Simulation summary

Within optPBE-vdW, SnSi4Ge2C (space group Pm) is found to have a density of electronic states g(E) within roughly 0.2 eV on either side of the Fermi level of 0.124 states/eV per atom.
intermetallic SrMgZn2 (space group R3m) was studied in r2SCAN, where its density of electronic states g(E) within roughly 0.2 eV on either side of the Fermi level equals 0.510 states/eV per atom, its avg. Fermi velocity vF equals 6.251 10⁵ m/s, its ħω_p (directional average) equals 5.184 eV, its in-plane Drude plasma frequency equals 5.762 eV, its mean ρ0 × λ over crystal directions equals 14.31 10⁻¹⁶ Ω m² and its basal-plane resistivity scaling figure of merit (ρ0λ) equals 12.03 10⁻¹⁶ Ω m².
intermetallic Pd6InSn (space group Fm-3m) was studied in HSE06, where its density of electronic states g(E) within roughly 0.2 eV on either side of the Fermi level equals 0.365 states/eV per atom.
Within PBEsol, CoB (space group Pnma) (+3% biaxial strain in the (010) plane, other dimensions held) is found to have a density of electronic states g(E) within roughly 0.2 eV on either side of the Fermi level of 0.264 states/eV per atom, an E(ε) − E(0) of 29.00 meV per atom and an average of the two in-plane principal stresses (tension taken as positive) of 19.05 GPa.
Eu4MgSe2Te3 (space group R3m) was studied in r2SCAN, where its density of electronic states g(E) within roughly 0.2 eV on either side of the Fermi level equals 1.082 states/eV per atom, its spin polarization near the Fermi level equals 99.88 % and its maximum local spin moment equals 6.927 Bohr magnetons.
L12 Pt3Al (-0.75% uniaxial strain along [111]) was studied in HSE06, where its density of electronic states g(E) within roughly 0.2 eV on either side of the Fermi level equals 0.556 states/eV per atom, its avg. Fermi velocity vF equals 4.568 10⁵ m/s, its E(ε) − E(0) equals 0.694 meV per atom and its stress along the uniaxial loading direction (positive for tension) equals -2.211 GPa.
Within HSE12s, L10 CoPt (space group P4/mmm) is found to have a density of electronic states g(E) within roughly 0.2 eV on either side of the Fermi level of 0.307 states/eV per atom, a spin polarization near the Fermi level of -29.75 % and a maximum local spin moment of 2.518 Bohr magnetons. When CoPt (P4/mmm) is measured, the ordered moment is 1.7 μB (for Co, on a powder).
Within PBEsol, Ti3WPd2 (space group Cmmm) is found to have a density of electronic states g(E) within roughly 0.2 eV on either side of the Fermi level of 0.940 states/eV per atom.
Within HSE06, intermetallic Ag4Cd (space group Immm) is found to have a density of electronic states g(E) within roughly 0.2 eV on either side of the Fermi level of 0.230 states/eV per atom.
Within r2SCAN, Ga4N3As (space group P3m1) (+1.5% biaxial strain in the (10-10) plane) is found to have a density of electronic states g(E) within roughly 0.2 eV on either side of the Fermi level of 0.093 states/eV per atom and an average of the two in-plane principal stresses (tension taken as positive) of 3.686 GPa.
Within TM, intermetallic MoPtAl2 (space group P4/mmm) (on the lattice of MoCuAl2) is found to have a density of electronic states g(E) within roughly 0.2 eV on either side of the Fermi level of 0.711 states/eV per atom and an avg. Fermi velocity vF of 2.970 10⁵ m/s.
Within MS-PBEl, NbCu2 (space group P6/mmm) is found to have a density of electronic states g(E) within roughly 0.2 eV on either side of the Fermi level of 0.312 states/eV per atom and an avg. Fermi velocity vF of 5.241 10⁵ m/s.
fcc Cu (+1.8% shear strain between [001] and [110]) was studied in HSEsol, where its density of electronic states g(E) within roughly 0.2 eV on either side of the Fermi level equals 0.224 states/eV per atom, its avg. Fermi velocity vF equals 14.50 10⁵ m/s, its E(ε) − E(0) equals 0.635 meV per atom and its shear stress component equals 0.906 GPa.
Within PBEsol, intermetallic SrMgAu2 (space group P4/mmm) (on the lattice of CaMgAu2) is found to have a density of electronic states g(E) within roughly 0.2 eV on either side of the Fermi level of 0.444 states/eV per atom, a ħω_p (directional average) of 6.714 eV, an in-plane Drude plasma frequency of 6.784 eV, a Drude plasma frequency for light polarized along c of 6.572 eV, a mean ρ0 × λ over crystal directions of 10.07 10⁻¹⁶ Ω m² and a basal-plane resistivity scaling figure of merit (ρ0λ) of 10.29 10⁻¹⁶ Ω m².
intermetallic NbRh2Hg (space group I4/mmm) was studied in PBEsol, where its density of electronic states g(E) within roughly 0.2 eV on either side of the Fermi level equals 0.424 states/eV per atom, its avg. Fermi velocity vF equals 5.644 10⁵ m/s, its Voigt–Reuss–Hill shear modulus equals 87.25 GPa, its Hill-averaged Young's modulus equals 232.1 GPa, its elastic tensor component C11 equals 287.1 GPa and its elastic tensor component C12 equals 185.6 GPa.
ordered Ba0.5Sr1.5Zn (space group P4mm) was studied in AM05, where its density of electronic states g(E) within roughly 0.2 eV on either side of the Fermi level equals 0.831 states/eV per atom.
Sb4AlN5 (space group I-4m2) was studied in PBEsol, where its density of electronic states g(E) within roughly 0.2 eV on either side of the Fermi level equals 0.308 states/eV per atom.
Within HSE06, intermetallic Pt3Rh (space group Pm-3m) (at 4 GPa) is found to have a density of electronic states g(E) within roughly 0.2 eV on either side of the Fermi level of 1.285 states/eV per atom and an avg. Fermi velocity vF of 3.960 10⁵ m/s.
Within sX-LDA, intermetallic Mo3IrRhAl3 (space group P3m1) (remark: doubtful: the average over energy may be far from the value at the Fermi level itself, and can even change the other way) is found to have a density of electronic states g(E) within roughly 0.2 eV on either side of the Fermi level of 0.459 states/eV per atom.
ordered Zr0.25Ti0.75Si (space group Pm) was studied in WC, where its density of electronic states g(E) within roughly 0.2 eV on either side of the Fermi level equals 0.306 states/eV per atom.
Within r²SCAN+rVV10, intermetallic V3Ni (space group Pm-3n) is found to have a density of electronic states g(E) within roughly 0.2 eV on either side of the Fermi level of 1.381 states/eV per atom.
Within PBEsol, A15 Nb3Rh (-2% biaxial strain in the (111) plane) is found to have a density of electronic states g(E) within roughly 0.2 eV on either side of the Fermi level of 0.804 states/eV per atom, an E(ε) − E(0) of 12.47 meV per atom and an average of the two in-plane principal stresses (tension taken as positive) of -6.139 GPa.
Sc3SbBi2 (space group P-3m1) was studied in LDA, where its density of electronic states g(E) within roughly 0.2 eV on either side of the Fermi level equals 0.199 states/eV per atom, its Voigt–Reuss–Hill shear modulus equals 35.98 GPa, its Hill-averaged Young's modulus equals 92.60 GPa, its elastic tensor component C11 equals 118.3 GPa, its elastic tensor component C12 equals 41.54 GPa and its elastic tensor component C13 equals 57.87 GPa.
titanium zirconium vanadium germanide (Ti2ZrVGe2) (space group P-4m2) (-0.5% biaxial strain in the (001) plane) was studied in LDA, where its density of electronic states g(E) within roughly 0.2 eV on either side of the Fermi level equals 0.843 states/eV per atom.
Within LDA, intermetallic VNi5 (space group C2/m) (+1% uniaxial strain along [001]) is found to have a density of electronic states g(E) within roughly 0.2 eV on either side of the Fermi level of 1.038 states/eV per atom.
Within HSE06, intermetallic W2IrNi (space group Pmm2) is found to have a density of electronic states g(E) within roughly 0.2 eV on either side of the Fermi level of 0.466 states/eV per atom and an avg. Fermi velocity vF of 5.674 10⁵ m/s.
CrAu3 (space group Pm-3m) (on the lattice of CrIr3) was studied in PBEsol+SOC, where its density of electronic states g(E) within roughly 0.2 eV on either side of the Fermi level equals 0.551 states/eV per atom, its maximum local spin moment equals 3.534 Bohr magnetons and its max. abs. orbital moment on a single atom equals 0.033 Bohr magnetons.
Within LDA, intermetallic VCo3Al2 (space group P4/mmm) is found to have a density of electronic states g(E) within roughly 0.2 eV on either side of the Fermi level of 0.993 states/eV per atom, a spin polarization near the Fermi level of 34.23 % and a maximum local spin moment of 0.542 Bohr magnetons.
MgNiAl2 (space group Cmcm) was studied in PBEsol, where its density of electronic states g(E) within roughly 0.2 eV on either side of the Fermi level equals 0.356 states/eV per atom, its Voigt–Reuss–Hill shear modulus equals 46.52 GPa, its Hill-averaged Young's modulus equals 119.7 GPa, its polycrystalline Poisson's ratio ν (Hill average) equals 0.286, its vL (polycrystal) equals 6.506 km s⁻¹ and its S-wave velocity of the polycrystalline material equals 3.560 km s⁻¹.
intermetallic Pd5In (space group P4/mmm) was studied in r²SCAN+SOC, where its density of electronic states g(E) within roughly 0.2 eV on either side of the Fermi level equals 0.888 states/eV per atom.
SrMgGaAl2 (space group Imm2) was studied in TPSS, where its density of electronic states g(E) within roughly 0.2 eV on either side of the Fermi level equals 0.274 states/eV per atom.
intermetallic La3RuZn2 (space group P4/mmm) (-1.6% biaxial strain in the (001) plane) was studied in HSE06, where its density of electronic states g(E) within roughly 0.2 eV on either side of the Fermi level equals 0.838 states/eV per atom, its E(ε) − E(0) equals 2.847 meV per atom and its average of the two in-plane principal stresses (tension taken as positive) equals -1.303 GPa.